Within HISS, francium potassium lanthanum iodide (Fr₂KLaI₆) (space group Fm3̄m, no. 225) is found to have a theoretical energy band gap of 4.77 eV.

intermetallic Ti₄Co₂Al₅Ga (space group I4/mmm, no. 139) was studied in HSE06 hybrid DFT, where its theoretical energy band gap equals 0.00 eV.

Sr4N2HCl (space group R-3m) was studied in HSE06 hybrid DFT, where its theoretical energy band gap equals 2.93 eV.

Within SCAN+rVV10, GeSi₅ (space group P3m1, no. 156) is found to have a theoretical energy band gap of 0.73 eV.

Within r2SCAN+rVV10, scandium thallium indium telluride (Sc₃Tl₂InTe₆) (space group C2/m, no. 12) is found to have a theoretical energy band gap of 0.00 eV.

Within HSE06 hybrid DFT, Cd2SeTe (space group Pmmn) is found to have a theoretical energy band gap of 0.00 eV.

Rb₂LuGaBrCl₅ (space group P1, no. 1) was studied in DFT (PBEsol), where its theoretical energy band gap equals 3.44 eV.

PbCuAgGeS3Se (space group P1) was studied in DD-r2SCANH, where its theoretical energy band gap equals 2.10 eV.

Within BEEF-vdW, La₂TeS (space group P6₃/mmc, no. 194) is found to have a theoretical energy band gap of 0.00 eV.

In₂Al₂N₃As (space group Cm, no. 8) (constrained to the In₂Al₂N₃P lattice) was studied in HISS+SOC, where its theoretical energy band gap equals 0.43 eV.

Within MS2, AgPbInS3 (space group Cm) is found to have a theoretical energy band gap of 1.61 eV.

intermetallic SrRhNiGa₂ (space group I4̄m2, no. 119) was studied in HSE06 hybrid DFT, where its theoretical energy band gap equals 0.00 eV.

Within DFT-LDA, intermetallic ScNbW₄ (space group F4̄3m, no. 216) (constrained to the ScZrW₄ lattice) is found to have a theoretical energy band gap of 0.00 eV.

hafnium zirconium tin selenide (HfZrSnSe₆) (space group P312, no. 149) was studied in B1WC, where its theoretical energy band gap equals 0.63 eV.

lanthanum nickel phosphide (LaNi₂P₂) (space group I4/mmm, no. 139) ((001) biaxial strain, ε = +2%) was studied in HSE06 hybrid DFT, where its theoretical energy band gap equals 0.00 eV. When unstrained LaNi2P2 (I4/mmm) is measured, the band gap is 0 eV (a metal, no gap).

intermetallic InGa₂Sn (space group P4/mmm, no. 123) was studied in HSE06 hybrid DFT, where its theoretical energy band gap equals 0.00 eV.

Within HSE06 hybrid DFT, SrHgF4 (space group P4/mmm) is found to have a theoretical energy band gap of 4.24 eV.

intermetallic BaPt₂In (space group R3̄m, no. 166) was studied in HSE06 hybrid DFT, where its theoretical energy band gap equals 0.00 eV.

Within r2SCAN meta-GGA, HfZrWC2 (space group R3m) is found to have a theoretical energy band gap of 0.00 eV.

cesium silver mercury selenide (CsAgHgSe₂) (space group I4̄m2, no. 119) was studied in r2SCAN0, where its theoretical energy band gap equals 1.93 eV.

Within DD-RSH-CAM, LiCdTeI (space group R3m, no. 160) (constrained to the LiMgTeI lattice) is found to have a theoretical energy band gap of 2.86 eV.

half-Heusler ScNiSb (space group F4̄3m, no. 216) was studied in r2SCAN50, where its theoretical energy band gap equals 2.01 eV. In the lab, ScNiSb (F-43m) shows a band gap of 0.38 eV (Arrhenius fit of resistivity).

Within M05, antifluorite Ca₂Si (ε_[001] = +4.5%, uniaxial) is found to have a theoretical energy band gap of 1.58 eV. Experiment gives unstrained Ca2Si (Pnma) a band gap of 0.9 eV (298 K, from conductivity slope or optical absorption edge, not stated which).

Within r2SCAN meta-GGA, tin carbide (Sn₃C₅) (space group P4̄3m, no. 215) is found to have a theoretical energy band gap of 0.00 eV.